Computed values

Calculations on Ag with rev-vdW-DF2 yield an elastic constant C44 of 45.08 GPa, a Poisson's ratio (Hill average) of 0.363, a longitudinal speed of sound in a polycrystal of 3.680 km/s, a transverse speed of sound in a polycrystal of 1.707 km/s and an elastic Debye temperature of 219.5 K. Measurements on Ag (Fm-3m) find a C44 of 46 GPa (single crystal, 300 K), a Poisson's ratio of 0.367 (fcc), a longitudinal speed of sound of 3.78 km/s, a transverse speed of sound of 1660 m/s and a Debye temperature of 225 K (fcc, bulk value).

Calculations on L12 Rh3Ti with r²SCAN yield a volume of 13.9 Å³ per atom. When Rh3Ti (Pm-3m) is measured, the volume is 13.96 Å³/atom (diffraction).

With PET-MAD-S 1.6 (machine-learned potential), we obtain for SbAl3As4 in No. 215 (remark: without LO-TO splitting) a highest zone-center phonon of 332 cm⁻¹.

With GGA-PBEsol, we obtain for CuPt-ordered AlGaAs2 a longitudinal speed of sound in a polycrystal of 5.286 km/s, a transverse speed of sound in a polycrystal of 3.029 km/s and an elastic Debye temperature of 353.4 K.

With PBEsol on HSE06 bands+SOC, we obtain for argutite (GeO2) (-3.6% isotropic strain within the (001) plane) an electron mobility at 300 K (mean over directions) of 415.7 cm²/(V s), an electron mobility at 300 K (in the strained plane, on average) of 360.7 cm²/(V s) and an electron mobility at 300 K (normal to the strained plane) of 525.6 cm²/(V s).

Calculations on Mo2SiP in No. 187 with r²SCAN yield a phonon-limited resistivity at 300 K of 17.7 μΩ cm.

With GGA-PBE, we obtain for B20 CoSi in No. 198 (4.5 GPa) a theoretical band gap of 0.00 eV.

With GGA-PBEsol, we obtain for Ta3Sb in No. 223 a volume of 18.0 Å³ per atom. Experimentally, it has a volume of 18.24 Å³/atom (diffraction).

With PBEsol+D3(BJ), we obtain for PbSnSr6O2 in No. 225 a shear modulus (Hill average) of 44.96 GPa, a Young's modulus (Hill average) of 106.1 GPa, a highest zone-centre vibration of the computed cell of 357.9 cm⁻¹, a Poisson's ratio (Hill average) of 0.180, a longitudinal speed of sound in a polycrystal of 4.485 km/s and a transverse speed of sound in a polycrystal of 2.802 km/s.

With PET-OMAD-S (machine-learned potential), we obtain for ZnSiN2 in No. 160 (remark: without LO-TO splitting) a highest zone-center phonon of 1007 cm⁻¹.

With HSE06@PBE, we obtain for Al3P2Sb in No. 119 ((001)-plane biaxial strain: +1.6%, cell clamped out of plane) a theoretical band gap of 1.70 eV.

Calculations on HfP2 in No. 191 with MACE-MPA-0 (machine-learned potential) (remark: without LO-TO splitting) yield a highest zone-center phonon of 273 cm⁻¹.

With PET-OMAD-S (machine-learned potential), we obtain for ScCuAs2 in P4/nmm a shear modulus (Hill average) of 54.08 GPa, a Young's modulus (Hill average) of 137.3 GPa, an elastic constant C11 of 177.9 GPa, an elastic constant C12 of 72.90 GPa, an elastic constant C13 of 66.55 GPa and an elastic constant C33 of 134.9 GPa.

Calculations on Janus SnSSe (+1% isotropic strain within the (0001) plane) with LDA yield a volume of 23.1 Å³ per atom.

Calculations on 2H-SiC in No. 186 (5 GPa) with GGA-PBEsol yield a lattice constant a of 3.054 Å, a lattice constant c of 5.010 Å, a density of 3.291 g/cm³, a mean distance to the nearest neighbour of 1.870 Å, a shortest distance from Si to its first shell of neighbours of 1.870 Å and a longest distance from Si to its first shell of neighbours of 1.883 Å. In experiments on SiC (2H wurtzite, P63mc) at ambient pressure, the density is 3.2 g/cm³ (single crystal, X-ray density, X-ray diffraction). In experiments on SiC (wurtzite, P63mc) at ambient pressure, a = 3.076, c = 5.048 Å (298 K).

With PET-OMAD-S (machine-learned potential), we obtain for Y4AsP3 in No. 221 a bulk modulus of 75 GPa.

With r²SCAN, we obtain for HfMoVC2 in R3m a density of states within about 0.2 eV of the Fermi level of 0.290 states/eV per atom, a shear modulus (Hill average) of 142.9 GPa, a Young's modulus (Hill average) of 356.6 GPa, an elastic constant C11 of 444.5 GPa, an elastic constant C12 of 112.7 GPa and an elastic constant C13 of 137.4 GPa.

Calculations on Ti3Pt in Pm-3n with GGA-PBEsol yield a formation energy of -0.68 eV per atom.

Calculations on wurtzite BP (+2% [0001] uniaxial strain) with GGA-PBEsol yield a transverse speed of sound in a polycrystal of 7.364 km/s and an elastic Debye temperature of 1056 K. In experiments on unstrained BP (F-43m), the Debye temperature is 985 K.

Calculations on zinc-blende GaSb in F-43m (-3% uniaxial strain along [001]) with PET-MAD-S 1.6 (machine-learned potential) yield a volume of 28.6 Å³ per atom.

Calculations on GaIn2P3 in No. 119 with GGA-PBEsol yield an elastic Debye temperature of 328.0 K.

With GW (G0W0@PBEsol), we obtain for rock-salt CaSe in Fm-3m (+2% biaxial strain in the (001) plane, other dimensions held) a theoretical band gap of 3.64 eV. Experiment gives unstrained CaSe (Fm-3m) a band gap of 3.85 eV.

Calculations on TiZrHf2N4 in No. 99 with SevenNet-l3i5 (machine-learned potential) yield a bulk modulus of 260 GPa.

Calculations on RhRu in No. 166 with GGA-PBE yield a resistivity times mean free path, ρλ (in the basal plane) of 3.845 10⁻¹⁶ Ω m² and a resistivity times mean free path, ρλ (along c) of 4.818 10⁻¹⁶ Ω m².